DFT results

## Nb10FeCo (space group I4/mmm)
BLYP results
electronic density of states near the Fermi level (within about 0.4 eV): 1.115 states/eV per atom
spin polarization around the Fermi energy: 4.06 %
highest spin moment of any atom: 1.026 μB

## SrAl2Si2O8 (space group P-3)
AM05 results
ΔEf: -2.91 eV per atom

## Al3N2As (space group P3m1)
GGA-PBEsol results
remark: without LO-TO splitting
highest Γ-point phonon frequency: 684 cm^-1

## LaV2CoIr (space group Cmcm)
BEEF-vdW results
ΔEf: -0.27 eV per atom

## MgZn2O3 (space group I4/mmm), -1.6% biaxial strain in the (001) plane
rigid-ion Morse (force field) results
E_strained − E_unstrained: 5.442 meV/atom
average of the two in-plane principal stresses (tension taken as positive): -6.177 GPa

## Pb4ZnSe2Te3 (space group R3m), on the lattice of Pb4CdSe2Te3
GGA-PBEsol results
remark: without LO-TO splitting
highest Γ-point phonon frequency: 136 cm^-1

## Mg2HgI6 (space group C2/m)
HSE06 hybrid DFT results
effective mass of electrons: 1.01 m_0

## ordered AlAs0.5Sb0.5 (space group Pmm2)
HSE06 hybrid DFT results
calculated smallest direct gap: 1.260 eV

## rutile germanium dioxide (space group P42/mnm), +3% shear deformation between [001] and [110]
SOGGA11 results
total (electronic + ionic) dielectric constant: 14.9
lab value: unstrained GeO2 (P42/mnm): static permittivity = 14.5 (single crystal, in the basal plane, infrared reflectance)

## SrSbAs (space group P3m1)
HSEsol results
electronic density of states near the Fermi level (within about 0.2 eV): 0.203 states/eV per atom

## K2TlVSe4 (space group I-42m)
HSE06 hybrid DFT results
calculated bandgap energy: 2.19 eV

## ordered CdS0.8Se0.2 (space group I-4)
GGA-PBEsol results
remark: without LO-TO splitting
highest Γ-point phonon frequency: 289 cm^-1

## NiAs-type IrSn (space group P63/mmc)
r2SCAN meta-GGA results
elastic stiffness coefficient c13: 135.3 GPa
elastic stiffness coefficient c33: 310.3 GPa
elastic stiffness coefficient c44: 106.7 GPa
VRH Poisson's ratio: 0.339
aggregate compressional wave velocity VP: 4.389 km/s
transverse elastic wave velocity in the polycrystal: 2.166 km/s

## ordered Cd0.25Hg0.5Zn0.25Te (space group Pmm2)
PBEsol+D3 results
average volume per atom: 32.2 A^3/atom

## SrAg2S2 (space group P-3m1)
GGA-PBEsol results
remark: doubtful
average electronic part of the relative permittivity: 7.871
long-wavelength refractive index n∞ averaged over polarisation directions: 2.805

## Ti2CuPtGa2 (space group P-6m2)
r2SCAN+SOC results
electronic density of states near the Fermi level (within about 0.2 eV): 0.744 states/eV per atom